First-principles data

crystal; space group; case; measured; theory; remark; result
Y2GeSiO7; #12; -1% strain applied along the [100] axis; -; PBEsol; -; "longest distance from Ge to its first shell of neighbours 1.753 Å; mean transverse strain 0.445 %"
Mn2Ni4ZnGe; C2/m; -; -; WC; -; computed band gap 0.00 eV
InCuAg2; #156; at p = 5 GPa; -; LDA; -; computed band gap 0.00 eV
Pd2CoFe9; #123; -0.75% (001) biaxial strain; -; EAM (force field); -; "energy relative to the unstrained cell 0.715 meV/atom; mean in-plane stress, positive in tension -1.258 GPa"
PbHgSe2; P4/mmm; at 1.5 GPa; -; PBE; -; "density of states within about 0.2 eV of the Fermi level 0.277 states/eV per atom; mean Fermi velocity 6.177 10⁵ m/s"
TaMoS2Se2; #156; -; -; LDA; -; formation energy -0.96 eV/atom
Fe2CoNi; P2/m; -; -; SCAN; -; "density of states within about 0.2 eV of the Fermi level 0.679 states/eV per atom; mean Fermi velocity 3.888 10⁵ m/s; spin polarisation near the Fermi level -60.61 %; largest spin moment on one atom 2.769 μB"
TiHfO4; #119; -2.4% (001) biaxial strain; -; GW (G0W0@PBE); -; computed smallest direct gap 4.467 eV
Ga2BP3; #44; at p = 20 GPa; -; GLLB-SC; doubtful; mean electron effective mass 0.31 m_e
Ni2V4O9F3; #38; -; -; r2SCAN; -; net magnetic moment 0.39 μB/atom
AgIn5Te3; #189; -; -; RPBE; doubtful: it includes the strain energy of another functional's geometry; formation energy -0.04 eV/atom
AlLiS2; #156; +3% equibiaxial strain in (0001), other strain components zero; -; WC; -; lowest optical phonon at the zone centre (negative if imaginary) 89.35 cm⁻¹
Ce3Al; P63/mmc; -; formation enthalpy = -22 kcal/mol (298 K); PET-OMat-S (machine-learned potential); -; formation energy -0.15 eV/atom
Al3GaN4; #215; -; -; LDA; -; volume 10.4 Å³/atom
In2GeSiO7; #8; -; -; PBE; doubtful; hole mass (harmonic mean over directions) 1.734 m_e
BiIn2Ag2; #8; -; -; AM05; doubtful: the k-mesh, or the interpolation on it, may be too coarse; density of states within about 0.2 eV of the Fermi level 0.382 states/eV per atom
ZnNiLi4Si2; #164; -; -; PBE; -; computed gap between filled and empty bands at the mesh's k-points, which can be wider than the band gap (0 if under 0.1 eV) 0.00 eV
TiPdSi2; Pmn21; -3% biaxial strain in the (001) plane; -; PET-OMat-S (machine-learned potential); -; "energy relative to the unstrained cell 21.35 meV/atom; mean in-plane stress, positive in tension -8.114 GPa"
tausonite (TiSrO3); -; +1.2% strain applied along the [110] axis; unstrained TiSrO3 (cubic perovskite, Pm-3m): smallest direct gap = 3.77 eV (single crystal, 300 K, spectroscopic ellipsometry); LDA (VWN); -; computed smallest direct gap 2.070 eV
cubic perovskite CdCsCl3; -; +2% (001) biaxial strain; -; PBE+D3; -; "energy relative to the unstrained cell 4.832 meV/atom; mean in-plane stress, positive in tension 1.247 GPa"
NiPtMo; #44; -; -; PBEsol; -; "density of states within about 0.2 eV of the Fermi level 0.665 states/eV per atom; mean Fermi velocity 4.227 10⁵ m/s"
Pt2CoSi6; #139; -; -; PET-OMat-S (machine-learned potential); without LO-TO splitting; highest zone-center phonon frequency 399 cm-1
GeSiO4; #65; uniaxially strained by +3% along [100], zero transverse strain; -; r2SCAN; -; mean electron effective mass 0.34 m_e
Pd3PtGeSi3; #6; -; -; MACE-MPA-0 (machine-learned potential); -; formation energy -0.56 eV/atom